Calculated properties

Formula & Symmetry & System & Theory & Remark & Highest Γ-point phonon frequency [cm-1] & lab value \\
\hline
Sc$_3$Zn$_2$Ge & #164 & - & r2SCAN meta-GGA & without LO-TO splitting & 249 & - \\
2H-CrS$_2$ & - & [11$\bar{2}$0]–[0001] shear strain: +5.4% & r2SCAN+D3(BJ) & without LO-TO splitting & 523 & - \\
Li3N & Pm-3m & - & HISS & without LO-TO splitting & 697 & - \\
B$_5$N$_3$PAs & #44 & - & DFT (PBEsol) & without LO-TO splitting & 1021 & - \\
InBiO$_4$ & #65 & -1.5% equibiaxial strain in (001) & SevenNet-l3i5 (machine-learned potential) & without LO-TO splitting & 620 & - \\
Hg$_2$Zn$_3$SSe$_4$ & #160 & under biaxial strain of +3.6% in the (11$\bar{2}$0) plane, other dimensions fixed & DFT (PBEsol) & without LO-TO splitting & 273 & - \\
SiO2 & Pnma & - & HSE06 hybrid DFT & without LO-TO splitting & 1028 & SiO2 (P42/mnm): highest zone-centre phonon = 966.2 cm⁻¹ (Raman) \\
CrNi & #123 & - & HSE06 hybrid DFT & without LO-TO splitting & 321 & - \\